Computed values

HSE06 predicts that La$_{2}$MgBaO$_{5}$ (Immm) has a calculated energy band gap of 4.02 eV.
optB88-vdW gives InMg$_{2}$ (P$\bar{6}$2m) (using the Mg$_{2}$Ge cell parameters) a calculated energy band gap of 0.00 eV. In experiments on unstrained InMg2 (P-62m), the band gap is 0 eV (a metal, no gap).
HSE06 gives zircon-type LuVO4 (I41/amd) a calculated energy band gap of 4.59 eV. In the lab, it shows a band gap of 3.8 eV (single crystal).
PBE0+SOC predicts that In$_{2}$NaI$_{3}$ (Immm) (ε$_{biax}$ = -4.5% in the (010) plane, all other strains zero) has a calculated energy band gap of 2.31 eV.
HSEsol predicts that AgMgLa (I4/mmm) has a calculated energy band gap of 0.00 eV.
DSH predicts that RbLaO2 (R3m) (on the lattice of CsLaO2) has a calculated energy band gap of 5.82 eV.
HSE06 predicts that SiGe$_{3}$C$_{4}$ (Pm) has a calculated energy band gap of 0.00 eV.
PBEsol predicts that NiTa (P4/mmm) (using the TaPt cell parameters) has a calculated energy band gap of 0.00 eV.
HISS predicts that Au$_{2}$LaGeSi (I4mm) has a calculated energy band gap of 0.00 eV.
HSE06 gives 8H-silicon carbide (P6$_{3}$mc) a calculated energy band gap of 2.68 eV. As measured, it has a band gap of 2.86 eV (8H, indirect, exciton gap).
HSE06 gives SnHgSr (P6$_{3}$mc) a calculated energy band gap of 0.00 eV.
r2SCAN predicts that B3As2Sb (Imm2) has a calculated energy band gap of 0.98 eV.
r2SCAN0 gives HgKCsSe$_{2}$ (I$\bar{4}$m2) a calculated energy band gap of 1.67 eV.
LDA gives Zn$_{4}$AgAu$_{3}$ (R$\bar{3}$m) a calculated energy band gap of 0.00 eV.
r2SCAN gives InScMgSi (Pmmm) (using the MgScInAl cell parameters) a calculated energy band gap of 0.00 eV.
HISS predicts that In4GaN5 (C2/m) (on the lattice of Sc4GaN5) has a calculated energy band gap of 2.86 eV. In experiments on Ga0.2In0.8N (alloy, P63mc), the band gap is 0.98 eV (film, 10 K, photoluminescence).
HSE06 predicts that HgGeS (P3m1) (+2.4% biaxial strain parallel to (0001)) has a calculated energy band gap of 0.76 eV.
HSE03 predicts that L12 GaFe$_{3}$ has a calculated energy band gap of 0.00 eV.
r2SCAN gives Ga$_{3}$InSb$_{4}$ (P$\bar{4}$m2) a calculated energy band gap of 0.19 eV. As measured, Ga0.75In0.25Sb (alloy, F-43m) has a band gap of 0.5 eV (polycrystal, 300 K, electrical and optical).
HSE12s predicts that ZnPt$_{4}$Cd$_{3}$ (I4/mmm) has a calculated energy band gap of 0.00 eV.
r2SCAN predicts that YN (yttrium nitride) (P6$_{3}$/mmc) (+3% shear, axes [1$\bar{1}$00] and [11$\bar{2}$0]) has a calculated energy band gap of 1.12 eV. In the lab, unstrained YN (Fm-3m) shows a band gap of 1.5 eV.
LDA gives GaInS$_{2}$ (R3m) (-1% biaxial strain parallel to (0001)) a calculated energy band gap of 1.13 eV.
HSE06 gives Al$_{4}$InSb$_{4}$As (R3m) a calculated energy band gap of 0.49 eV.
HSE06 predicts that IrV$_{2}$C (R3m) has a calculated energy band gap of 0.00 eV.